[PET-OMAD-S (machine-learned potential)] matlockite-type BaFCl, +0.5% uniaxial strain parallel to [110]: mean atomic volume = 23 Å^3/atom [expt.: unstrained BaFCl (P4/nmm): volume = 23.25 Å³/atom (diffraction)]
[PET-OMat-S (machine-learned potential)] SrPd2As2 (P4/nmm): mean atomic volume = 20 Å^3/atom
[DFT (PBEsol)] GaAlO3 (R3c): mean atomic volume = 9 Å^3/atom
[DFT (PBE)] Sn2HgSeTe2 (P3m1, no. 156): mean atomic volume = 30 Å^3/atom
[DFT (PBEsol)] CuMnVF6 (P4_2nm, no. 102): mean atomic volume = 12 Å^3/atom
[DFT (PBEsol)] cubic BaZrO3 (Pm-3m), -0.8% uniaxial strain along [110]: mean atomic volume = 15 Å^3/atom [expt.: unstrained BaZrO3 (Pm-3m): volume = 14.73 Å³/atom (diffraction)]
[DFT (PBE)] YFeCu (Imma): mean atomic volume = 17 Å^3/atom
[PET-OMAD-S (machine-learned potential)] CsLiZnF4 (P4/mmm), at 4 GPa: mean atomic volume = 15 Å^3/atom
[PET-MAD-S 1.6 (machine-learned potential)] Ga4P3F3 (C2, no. 5): mean atomic volume = 17 Å^3/atom
[MACE-MPA-0 (machine-learned potential)] BaSrFeBiO6 (F-43m, no. 216) (remark: not the ground state): mean atomic volume = 14 Å^3/atom
[r²SCAN+rVV10] Sn3Mo3C4Ge2 (P3m1, no. 156): mean atomic volume = 16 Å^3/atom
[DFT (PBEsol)] PdNi3 (Fm-3m, no. 225): mean atomic volume = 12 Å^3/atom
[PBE+D3(BJ)] wurtzite-derived MgGeN2: mean atomic volume = 12 Å^3/atom
[DFT (PBE)] Rb4Au7Sn2 (R-3m, no. 166), (11-20) in-plane biaxial strain of +0.75%: mean atomic volume = 32 Å^3/atom [expt.: unstrained Rb4Au7Sn2 (R-3m): volume = 29.88 Å³/atom (diffraction)]
[r2SCAN meta-GGA] AlBNAs (R3m): mean atomic volume = 12 Å^3/atom
[GFN1-xTB (tight binding)] zinc-blende GaAs (F-43m): mean atomic volume = 24 Å^3/atom [expt.: volume = 22.59 Å³/atom (diffraction)]
[DFT (PBE)] PbSi5N8 (R-3m, no. 166), (0001) in-plane biaxial strain of +1.5%: mean atomic volume = 10 Å^3/atom
[PBE+U] Gd2NBr3 (P-1, no. 2): mean atomic volume = 29 Å^3/atom [expt.: volume = 26.43 Å³/atom (diffraction)]
[SevenNet-l3i5 (machine-learned potential)] ScPb2SbO6 (Fm-3m), -1.5% biaxial strain in the (111) plane (remark: doubtful: the cells may differ in a second way, such as a distortion that only some of them made, so their differences needn't come from the stated change): mean atomic volume = 14 Å^3/atom
[rev-vdW-DF2] NbSnS2Se2 (P3m1, no. 156), (0001) in-plane biaxial strain of -0.8%: mean atomic volume = 23 Å^3/atom
[DFT (PBEsol)] ScInAlN3 (I4mm, no. 107), (001) in-plane biaxial strain of +1%: mean atomic volume = 11 Å^3/atom
[DFT (PBEsol)] CaHfMoO6 (P312, no. 149): mean atomic volume = 13 Å^3/atom
[r2SCAN meta-GGA] NaLiIn2Se4 (C222_1, no. 20): mean atomic volume = 30 Å^3/atom
[DFT-LDA] Ga4TeSeS2 (P3m1, no. 156): mean atomic volume = 23 Å^3/atom
[PET-OMat-S (machine-learned potential)] Ta3NbN4 (C2/m, no. 12): mean atomic volume = 11 Å^3/atom
[DFT-LDA] Ag2CuSn (Pmm2, no. 25), +1% uniaxial strain parallel to [001]: mean atomic volume = 17 Å^3/atom
[PET-OMat-S (machine-learned potential)] Be12Ti (I4/mmm): mean atomic volume = 9 Å^3/atom
[PET-OMAD-S (machine-learned potential)] Zn3Al2Ge3N8 (Cmm2, no. 35), (001) in-plane biaxial strain of +0.75%: mean atomic volume = 11 Å^3/atom
[DFT (PBE)] Ba3WS6 (Fm-3m, no. 225), at 4.5 GPa: mean atomic volume = 27 Å^3/atom
[MACE-MPA-0+D3(BJ) (machine-learned potential)] HfZrO4 (I41/a): mean atomic volume = 11 Å^3/atom
[MACE-MPA-0 (machine-learned potential)] Ni5FeSn2 (Amm2, no. 38), at 15 GPa: mean atomic volume = 12 Å^3/atom
[DFT (PBEsol)] RuCo2Ni (P4/mmm, no. 123) (remark: not the ground state): mean atomic volume = 11 Å^3/atom